Calculated properties

[HSE06] disodium hexatitanate (space group C2/m, No. 12): calculated smallest direct gap = 4.65 eV; vs expt.: band gap = 3.5 eV (powder)
[HSE06] CdMgTeS (space group R3m, No. 160): calculated smallest direct gap = 1.61 eV, calculated SOC-corrected band gap = 1.30 eV
[HSE06] Nb₂FeMg₂O₈ (space group C2/c, No. 15): calculated smallest direct gap = 2.53 eV
[HSE06] β-cuprous thiocyanate (space group R3m, No. 160): calculated smallest direct gap = 3.67 eV, density = 2.81 g/cm3, signed distance to the hull of all other phases (positive above) = 257 meV/atom; vs expt.: CuSCN (phase not stated): density = 2.85 g/cm³ (described as amorphous powder); CuSCN (rhombohedral beta-CuSCN, R3m): smallest direct gap = 3.84 eV (film, UV-vis absorption)
[HSE06] sodium tetrachlorogallate (space group P2₁2₁2₁, No. 19): calculated smallest direct gap = 5.89 eV
[HSE06] CsCl₂F (space group R3m, No. 160): calculated smallest direct gap = 4.58 eV
[HSE06] Ga2Al2TiO8 (space group C2/m): calculated smallest direct gap = 4.22 eV
[HSE06] InCaBr₃ (space group Cmcm, No. 63): calculated smallest direct gap = 4.03 eV, calculated SOC-corrected band gap = 3.72 eV
[HSE06] 1T-zirconium disulphide: calculated smallest direct gap = 2.37 eV, calculated SOC-corrected band gap = 1.56 eV; vs expt.: band gap = 1.68 eV (1T)
[HSE06] K2AuBi (space group Cmcm): calculated smallest direct gap = 1.58 eV, calculated SOC-corrected band gap = 1.28 eV
[HSE06] rock-salt zinc monosulfide (space group Fm3̄m, No. 225): calculated smallest direct gap = 3.45 eV; vs expt.: ZnS (F-43m): band gap = 3.7 eV (295 K, optical transmission)
[HSE06] ScBi₃S₆ (space group R3̄, No. 148): calculated smallest direct gap = 2.36 eV
[HSE06] ZrK₂Ge₂O₇ (space group C2/c, No. 15): calculated smallest direct gap = 5.95 eV, calculated SOC-corrected band gap = 5.95 eV, density = 4.03 g/cm3, signed distance to the hull of all other phases (positive above) = -44 meV/atom
[HSE06] Ag2BeSiSe4 (space group I-4): calculated smallest direct gap = 2.48 eV
[HSE06] RhAsS (space group P2₁3, No. 198): calculated smallest direct gap = 2.26 eV, calculated SOC-corrected band gap = 1.88 eV; vs expt.: RhAsS (phase not stated): band gap = 1.2 eV
[HSE06] gadolinium hafnate (space group Fd3̄m, No. 227): calculated smallest direct gap = 5.04 eV, calculated SOC-corrected band gap = 4.97 eV
[r2SCAN+rVV10] MgC₄N₆ (space group Pnnm, No. 58): calculated smallest direct gap = 5.08 eV
[HSE06] ScBa₃N₃ (space group P6₃/m, No. 176): calculated smallest direct gap = 0.96 eV, calculated SOC-corrected band gap = 0.93 eV
[HSE06] AgAsS (space group Pnma): calculated smallest direct gap = 0.71 eV, calculated SOC-corrected band gap = 0.59 eV
[HSE06] t-lanthanum orthoniobate: calculated smallest direct gap = 5.85 eV; vs expt.: LaNbO4 (monoclinic fergusonite, C2/c): band gap = 4.35 eV (powder, UV-vis diffuse reflectance)
[HSE06] ZnBeSi₂P₄ (space group I4̄, No. 82): calculated smallest direct gap = 1.97 eV
[r2SCANh] IrSc₃O₆ (space group R3̄, No. 148): calculated smallest direct gap = 3.48 eV, calculated SOC-corrected band gap = 3.32 eV, density = 6.03 g/cm3, signed distance to the hull of all other phases (positive above) = 51 meV/atom
[HSE06] K4Nb2O7 (space group C2/m): calculated smallest direct gap = 5.53 eV, calculated SOC-corrected band gap = 5.52 eV
[HSE06] bixbyite In2O3 (space group Ia-3): calculated smallest direct gap = 2.63 eV, density = 7.07 g/cm3, signed distance to the hull of all other phases (positive above) = -533 meV/atom; vs expt.: band gap = 2.8 eV (cubic), density = 7.18 g/cm³ (bcc)